Simulation summary

Task: estimate the LDA result for Ga1 Mn1 Os6 (P$\bar{6}$m2) (remark: without LO-TO splitting).
Answer: top optical phonon 258 cm-1

Q: What does rev-vdW-DF2 give for Mo4S3 (R-3m) (remark: without LO-TO splitting)?
A: The top optical phonon is 364 cm-1.

Task: estimate the PBEsol result for RhCu4Al5 (C2/m) (remark: without LO-TO splitting).
Answer: top optical phonon 377 cm-1

Task: estimate the PET-OMat-S (machine-learned potential) result for Cu1 Ni1 Pt2 (P$\bar{1}$) (remark: without LO-TO splitting).
Answer: top optical phonon 226 cm-1

Task: estimate the PET-OMat-S (machine-learned potential) result for ordered HgS$_{0.25}$Te$_{0.75}$ (P3m1) (remark: without LO-TO splitting).
Answer: top optical phonon 224 cm-1

Task: estimate the PBEsol result for Co1 Fe7 (I4/mmm) (remark: without LO-TO splitting).
Answer: top optical phonon 310 cm-1

Q: What does HSE06 give for TiAl8 (I4/mmm) (remark: without LO-TO splitting)?
A: The top optical phonon is 298 cm-1.

Q: What does PBEsol give for Ge3Si (P21/m) (+1% biaxial strain in the (001) plane) (remark: without LO-TO splitting)?
A: The top optical phonon is 453 cm-1.

Task: estimate the PET-OMat-S (machine-learned potential) result for Al1 Au1 Cu2 Mg4 (C2/m) (remark: doubtful; without LO-TO splitting).
Answer: top optical phonon 294 cm-1

Task: estimate the HSE06+D3(BJ) result for C2 N2 Te3 (Pnma) (remark: without LO-TO splitting).
Answer: top optical phonon 2228 cm-1

Q: What does PET-MAD-S 1.6 (machine-learned potential) give for Cu7 Li3 (C2/m) (remark: without LO-TO splitting)?
A: The top optical phonon is 468 cm-1.

Task: estimate the MACE-MPA-0 (machine-learned potential) result for C4 Ti2 V1 W1 (R$\bar{3}$m) (remark: without LO-TO splitting).
Answer: top optical phonon 699 cm-1

Q: What does r2SCAN give for PtS (P42/mmc) (remark: without LO-TO splitting)?
A: The top optical phonon is 473 cm-1.

Q: What does HSE06 give for Al1 Fe2 (P$\bar{3}$m1) (remark: without LO-TO splitting)?
A: The top optical phonon is 292 cm-1.

Q: What does r2SCAN+D3(BJ) give for borazine (BNH$_2$) (at 1.5 GPa) (remark: without LO-TO splitting)?
A: The top optical phonon is 3602 cm-1.
Experimentally, BNH2 (P43212) at ambient pressure has a highest zone-centre phonon of 3442 cm⁻¹ (105 K, ATR infrared spectroscopy).

Q: What does HSEsol give for Al1 Co2 Ni1 (P4/mmm) (remark: without LO-TO splitting)?
A: The top optical phonon is 348 cm-1.

Task: estimate the r2SCAN result for ordered CsBaAs$_{0.5}$Sb$_{0.5}$ (P4mm) (remark: without LO-TO splitting).
Answer: top optical phonon 116 cm-1

Q: What does r2SCAN give for ordered SnAs$_{0.25}$P$_{0.75}$ (Pm$\bar{3}$m) (remark: without LO-TO splitting)?
A: The top optical phonon is 216 cm-1.

Q: What does r2SCAN+D3(BJ) give for CH$_3$N$_3$O$_2$Se (P$\bar{1}$) (remark: without LO-TO splitting)?
A: The top optical phonon is 3182 cm-1.

Task: estimate the PET-OMAD-S (machine-learned potential) result for C1 In2 Pb1 (P6$_3$/mmc) (remark: without LO-TO splitting).
Answer: top optical phonon 330 cm-1

Q: What does PET-MAD-S 1.6 (machine-learned potential) give for ordered In$_{0.8}$Ga$_{0.2}$P$_{0.6}$As$_{0.4}$ (Cm) (remark: without LO-TO splitting)?
A: The top optical phonon is 341 cm-1.

Task: estimate the SevenNet-0 (machine-learned potential) result for Ag8 Bi3 Cu1 (P3m1) (remark: without LO-TO splitting).
Answer: top optical phonon 192 cm-1

Task: estimate the vdW-DF2 result for lithium orthoantimonate (Li$_3$SbO$_4$) (I4/mmm) (remark: without LO-TO splitting).
Answer: top optical phonon 598 cm-1

Q: What does PET-OMat-S (machine-learned potential) give for Co2IrPd (P21/m) (remark: without LO-TO splitting)?
A: The top optical phonon is 246 cm-1.

Q: What does PET-OMAD-S (machine-learned potential) give for ordered SnZnSe$_{0.5}$Te$_{1.5}$ (Cmmm) (remark: without LO-TO splitting)?
A: The top optical phonon is 144 cm-1.

Task: estimate the SevenNet-0 (machine-learned potential) result for B1 Cu2 In1 Te4 (I$\bar{4}$) (remark: without LO-TO splitting).
Answer: top optical phonon 466 cm-1

Task: estimate the r2SCAN result for Cs1 Hg2 Sb2 Tl1 (P$\bar{3}$m1) (remark: without LO-TO splitting).
Answer: top optical phonon 128 cm-1

Task: estimate the PBEsol result for Li3PSe4 (Pmn21) (remark: without LO-TO splitting).
Answer: top optical phonon 444 cm-1

Q: What does HSE06 give for Ag1 Zn5 (F$\bar{4}$3m) (remark: without LO-TO splitting)?
A: The top optical phonon is 308 cm-1.

Task: estimate the PBEsol result for Ga1 O3 Sc1 (R$\bar{3}$) (on the lattice of ScAlO3) (remark: without LO-TO splitting).
Answer: top optical phonon 770 cm-1

Q: What does MACE-MPA-0+D3(BJ) (machine-learned potential) give for ZrPtSSe3 (Pm) (remark: without LO-TO splitting)?
A: The top optical phonon is 341 cm-1.

Q: What does EAM (force field) give for Al1 Au1 Cu2 (P2$_1$/m) (remark: without LO-TO splitting)?
A: The top optical phonon is 280 cm-1.